With r²SCAN+rVV10, we obtain for Al₂TeSe (R3m) a volume per atom of 28.1 Å3/atom. Calculations on InMgMn₆C₂ (Fm3̄m) (spins antiparallel between neighbouring (111) planes) with MS2 (remark: doubtful: the cell isn't fully relaxed) yield a volume per atom of 11.9 Å3/atom. With optB88-vdW, we obtain for arsenic (Imma) (external pressure of 2 GPa) a volume per atom of 22.6 Å3/atom. Measurements on As (R-3m) at ambient pressure find a volume of 21.30 Å³/atom (4 K, diffraction). Calculations on MoHf₃N₄ (Imm2) with PET-OMat-S (machine-learned potential) yield a bulk modulus K of 266 GPa. Calculations on AlB2-type NbB2 (P6/mmm) with optB88-vdW yield a mean density of states in a window of roughly ±0.2 eV centred on EF of 0.361 states/eV per atom and an average Fermi velocity of 8.002 10⁵ m/s. Calculations on Cu2O (Pn-3m) (+2.25% shear strain between [001] and [110]) with PET-OMat-S (machine-learned potential) yield a strain energy per atom of 0.031 meV atom⁻¹ and a shear stress σs of 0.010 GPa. Calculations on Pb₂Fe (P4₂/mnm) with PET-OMat-S (machine-learned potential) yield a formation energy per atom of 0.37 eV per atom. With PBEsol0, we obtain for AlInSb₂ (P4̄m2) a calculated band gap of 1.52 eV.